First-principles data

Compound  Symmetry  Case  Theory  Remark  Result  experiment
Li1 Mn1 Ni1 O4  No. 74  -  r2SCAN+U  -  enthalpy of formation -1.7 eV atom⁻¹  -
Nb1 Sn1 Ti2  No. 225  -  PBEsol  -  magnetization M 0.0 Bohr magnetons per atom  -
Ba1 Te2 Tl2  No. 164  temperature: 300  r2SCAN+rVV10  -  κ<sub>L</sub>,c(300 K) from DFT (r2SCAN) + phonon BTE 0.64 W/(m K)  -
Ga1 Nb1 Pt6  No. 123  -  isotropic Eliashberg theory in r2SCAN  -  T<sub>c</sub> obtained from the isotropic Eliashberg equations with the r²SCAN functional 0.0 K  -
Be1 Te2 Zn1  No. 122  -  HSE06  -  magnetization M 0.0 Bohr magnetons per atom  -
Rh1 Sm4 Tl1  No. 216  -  r2SCAN  -  intrinsic coherence length ξ<sub>0</sub> from r²SCAN 311 nm; clean-limit London penetration depth (r2SCAN) 147 nm; electron–phonon coupling constant times mean square phonon energy in r2SCAN 47 meV²; Allen-Dynes logarithmic average frequency ω<sub>ln</sub> calculated with the r2SCAN functional 8.2 meV  -
Cs1 K1 O3 Ti1  No. 15  -  r2SCAN, of the electrons alone, at long wavelengths  -  double refraction 0.200; refractive index 1.817  -
Ba8 Pt5  No. 38  -  r2SCAN  -  average volume per atom 35 Å3/atom  -
Ag3Sn2Si3P6  I-43m  -  r2SCAN  -  shear modulus of elasticity 39 GPa; E 100 GPa  -
CuIn3Sb2Te2  P-4m2  -  HSE06+D3  -  average volume per atom 31 Å3/atom  -
In2 Mg1 O6 Sn1  No. 146  carriers: holes  a thermal average over PBEsol's bands (fitted to HSE06's)  -  hole transport effective mass m*<sub>σ</sub> from HSE06 bands 2.738 m_e  -
Bi1 In1 Se1  No. 62  -  r2SCAN+rVV10  -  incompressibility 29 GPa  -
Mg2 O4 Si1  No. 36  -  r2SCAN  -  average volume per atom 9 Å3/atom  Mg2 O4 Si1 (Pnma): volume = 10.34 Å³/atom (diffraction)
N6 Np1 Th3  No. 148  -  r2SCAN  -  shear modulus of elasticity 60 GPa; E 160 GPa  -
Cr1 Li1 O4 Ti1  No. 95  double counting: following, bands: r2scan, kelvin: 600, wavelength: 633  r2SCAN+DMFT at 600 K with no U on the anions, paramagnetic, at long wavelengths  -  n(ω→0) from DMFT 2.131  -
Cu2SiO3  Cmc21  -  HSE06  -  calculated min. direct gap 3.21 eV  -
Li4Lu2O5  Cmmm  -  r2SCAN  -  density 5.94 g/cc; energy above the lowest-energy combination of other phases 57 meV per atom; cohesive energy of the solid 5.45 eV atom⁻¹  -
Al3 Y2  No. 43  -  G0W0 from r2SCAN  -  inelastic lifetime τ of 2 eV electrons in the G0W0 approximation 5.3 fs; single-shot GW inelastic MFP of excited electrons at 2 eV 1.7 nm; single-shot GW inelastic MFP of excited electrons at 5 eV 0.3 nm; G0W0 quasiparticle lifetime of holes 2 eV below the Fermi level 3.3 fs; inelastic mean free path (IMFP) of 2 eV holes from G₀W₀ 1.3 nm  -
Nb2Pd  Fmmm  (113) surface  r2SCAN  -  workfunction 4.5 eV  -
Ga1 Mn2 Pd4 Sb1  No. 166  -  r2SCAN, with independent particles  -  k<sub>film</sub>(193 nm) 1.72; refractive index n of the film at 193 nm 1.71; film thickness required to reach an optical density of 3 at 193 nm 63 nm  -
C2 O6 Ti1  No. 205  temperature: 300, grain: 20  r2SCAN  -  maximum directional lattice thermal conductivity at 300 K from the Boltzmann transport equation with r2SCAN 1.27 W/(m K); average LTC at 300 K excluding isotope scattering, from r2SCAN Boltzmann transport calculations 1.27 W/(m K); four-phonon contribution to the total scattering rate of heat-carrying phonons at 300 K (BTE, r2SCAN) 37.0 %; mean free path above which phonons carry half of the heat at 300 K (Boltzmann transport, r²SCAN) 1.9 nm; a-axis lattice thermal conductivity at 300 K (r2SCAN, phonon BTE) 1.27 W/(m K); κ<sub>L</sub> along b at 300 K (r2SCAN, phonon BTE) 1.27 W/(m K)  -
T2-MgAl<sub>2</sub>C<sub>2</sub>  -  (10-11) surface plane  r2SCAN  -  surface formation energy 1.6 J m-2  -
Se2 Te1 Tl1  No. 2  (011) surface plane  r2SCAN+rVV10  -  workfunction 4.2 eV  -
O3 Ta1 Zn1  No. 162  -  HSE06  -  calculated energy band gap 2.4 eV  -
LaLuPt  P4/nmm  -  r2SCAN+D4  -  shear modulus of elasticity 11 GPa; E 32 GPa  -
rhombohedral Bi  -  -  r2SCAN+D4  -  shear modulus of elasticity 15 GPa; E 39 GPa  shear modulus = 12 GPa (static), Young's modulus = 31.7 GPa (in tension)
Al14 O33 Sr12  No. 82  -  r2SCAN0  -  average volume per atom 16 Å3/atom  -
Ag1 Cd1 Ga1 Te3  No. 122  (105) surface plane  r2SCAN  perhaps lowered by a distortion  surface formation energy 0.3 J m-2  -
Fe16 Si7 Zr6  No. 139  -  r2SCAN, quasi-harmonic to first order  -  r2SCAN-calculated average linear thermal expansivity at T = 300 K 10.4 ×10⁻⁶ K⁻¹; r²SCAN mean coefficient of linear thermal expansion (CLTE) between 300 and 1000 K 11.1 ×10⁻⁶ K⁻¹; r2SCAN-calculated mean Grüneisen constant at 300 K 1.56; α<sub>V</sub> B<sub>T</sub> (300 K, r²SCAN) 4.39 MPa/K  -
Au1 La2  No. 62  -  r2SCAN+D4  -  E<sub>p</sub>,mid/E<sub>p</sub>,max of the three principal plasma energies 0.98; solar absorptance α<sub>s</sub> (flat surface) 37 %  -
K2 P2 Si1  No. 72  -  HSE06  -  enthalpy of formation -0.5 eV atom⁻¹  -
Li5Ga6  Cmmm  -  r2SCAN  -  enthalpy of formation -0.3 eV atom⁻¹  -